DFT results

| Crystal | Symmetry | System | Functional | Result | experiment |
|---|---|---|---|---|---|
| Mg3TeO6 | R3 | carriers: electrons | a thermal average over PBEsol's bands (fitted to HSE06's) | electron conductivity effective mass (HSE06) 0.466 mₑ | - |
| Cr3Mn2Cu2Al3Si8 | P4/mmm | - | Meep, on r2SCAN | wire-grid polarizer extinction ratio at 365 nm 50.2 dB; transmittance of the wire-grid polariser at a wavelength of 365 nm 56 % | - |
| Pd5Cu2In2(110) surface | P4/mmm | - | DFT (r2SCAN) | surface energy per unit area 1.2 J/m^2 | - |
| Li2Sc2HfC2O2 | R-3m | - | DFT (r2SCAN) | ΔHf -1.8 eV per atom | - |
| Li5Cu3Ti3GeO12 | P-1 | - | r2SCANh, of the electrons alone, at long wavelengths | index of refraction (n) 2.240; Δn 0.279 | - |
| Co4Ni8Ga | C2/m | - | DFT (r2SCAN) | cell volume per atom 11 A^3/atom | - |
| plattnerite (PbO2) | - | - | DFT (r2SCAN) | ΔHf -0.9 eV per atom | formation enthalpy = -277.4 kJ/mol (plattnerite, 298.15 K) |
| ZnGe2Cl6 | P-31m | - | DFT (r2SCAN) | computed band gap 3.1 eV | - |
| ZrNb12N(110) surface | I4/mmm | - | DFT (r2SCAN) | surface energy per unit area 2.2 J/m^2 | - |
| Lu3Au3Bi4 | I-43d | - | r2SCAN+rVV10 | modulus of elasticity in shear 38 GPa; tensile modulus 98 GPa | - |
| LaCuSi2 | Cmcm | - | DFT (r2SCAN) | net magnetic moment μ 0.0 μB/atom | - |
| Ag2HgGeS4 | I-42m | temperature: 900, bands: hse06, carriers: holes, doping: 19 | phonons at Γ and the response to a field (r2SCAN) | static relative permittivity supplied to AMSET 14.1; effective phonon energy for polar optical scattering 16 meV | - |
| gamma-GeTe | - | - | hybrid DFT (HSE06) | computed band gap 0.6 eV | GeTe (distorted rock salt, R3m): band gap = 0.6 eV |
| Cs2Sb2(O2)F10 | P2/m | - | hybrid DFT (HSE06) | computed band gap 5.1 eV | - |
| IrAlSi6(02-21) surface | R-3 | - | DFT (r2SCAN) | surface energy per unit area 1.2 J/m^2 | - |
| Mg3SnGe2S6 | P-3m1 | - | HSE06+D3 | ΔHf -1.0 eV per atom | - |